DFT results

PBE+D3(BJ) gives NbSSe (P-6m2) a volume of 19.9 Å³ per atom.
PET-MAD-S 1.6 (machine-learned potential) gives 2H-SiC (P63mc) (-1.2% biaxial strain in the (10-10) plane) an energy relative to the unstrained cell of 4.951 meV/atom and a mean in-plane stress, positive in tension of -6.410 GPa.
r2SCAN+D3(BJ) predicts that Mg2CeCu9 (P63/mmc) (remark: doubtful) has a density of states within about 0.4 eV of the Fermi level of 0.796 states/eV per atom.
GGA-PBE predicts that YInB2N4 (Cm) (10 GPa) (remark: without LO-TO splitting) has a highest zone-center phonon of 1351 cm⁻¹.
GGA-PBE predicts that a sheet of NiSnO2Cl2 (-0.75% uniaxial strain along a shortest lattice vector) has a largest spin moment on one atom of 1.545 μB, an energy relative to the unstrained cell of 0.422 meV/atom and a uniaxial stress, positive in tension of -0.782 N/m.
PBE+U predicts that SrP2V2O8 (R-3) has a magnetic moment of 0.00 μB per atom.
PBE+U predicts that VCr2O3F3 (Pmn21) has a volume of 11.3 Å³ per atom.
GFN1-xTB (tight binding) predicts that Ga3AlN4 (P3m1) (+2.4% biaxial strain parallel to (10-10)) has a volume of 13.2 Å³ per atom.
HSE06@PBE gives WMo3Te8 (P-6m2) (-2% strain applied along the [11-20] axis) a calculated band gap of 1.08 eV.
PBE+D3(BJ) predicts that SnGeF8 (C2/m) (+1% strain applied along the [010] axis) has a volume of 13.4 Å³ per atom.
HSE predicts that a freestanding sheet of Re2Se3S has a calculated smallest direct gap of 2.023 eV.
GGA-PBE gives α′-Ag3In (+3% strain applied along the [001] axis) (remark: doubtful: the k-mesh, or the interpolation on it, may be too coarse) a volume of 19.0 Å³ per atom. Measurements on unstrained Ag3In (Pm-3m) find a volume of 17.79 Å³/atom (diffraction).
MACE-MPA-0 (machine-learned potential) gives LuScSi2O7 (C2) a shear modulus (Hill average) of 69.95 GPa and a Young's modulus (Hill average) of 182.1 GPa.
SCAN gives HfMo2N3 (C2/m) (C2/m order with 50% unlike pairs) a density of states within about 0.4 eV of the Fermi level of 0.278 states/eV per atom.
GGA-PBEsol gives Ni3Sn4 (C2/m) (-1% biaxial strain parallel to (100)) a longest distance from Ni to its first shell of neighbours of 2.753 Å and a strain normal to the (100) plane of 0.993 %.
GGA-PBE gives HgMnSeTe (P3m1) a magnetic moment of 1.25 μB per atom.
LDA predicts that ZrTaNbN3 (Imm2) (-1.2% biaxial strain in the (001) plane) has a density of states within about 0.2 eV of the Fermi level of 0.363 states/eV per atom, an energy relative to the unstrained cell of 6.064 meV/atom and a mean in-plane stress, positive in tension of -7.497 GPa.
GGA-PBE predicts that PrMnCo8Ge2 (I41/amd) has a volume of 13.2 Å³ per atom.
HSE06@PBE predicts that chlorargyrite (AgCl) has a calculated band gap of 2.34 eV. Experimentally, it has a band gap of 3.2 eV (298 K).
GGA-PBE predicts that CaInAs (P63/mmc) has a formation energy of -0.45 eV per atom.
GGA-PBEsol predicts that YSc4GaN6 (P4mm) (on the lattice of YSc4InN6) (remark: doubtful: the gap is so narrow that the bands may be crossed or inverted) has a calculated band gap of 0.07 eV.
WC predicts that hcp Ag (remark: doubtful) has a mean Fermi velocity of 13.39 10⁵ m/s.
HSE06@PBE predicts that GaAl2PAs2 (P3m1) (+1.5% uniaxial strain along [0001], other dimensions held) has a calculated smallest direct gap of 1.918 eV.
GGA-PBEsol predicts that Cs2SeBr6 (Fm-3m) (-0.5% biaxial strain in the (001) plane) has an energy relative to the unstrained cell of 0.102 meV/atom and a mean in-plane stress, positive in tension of -0.099 GPa.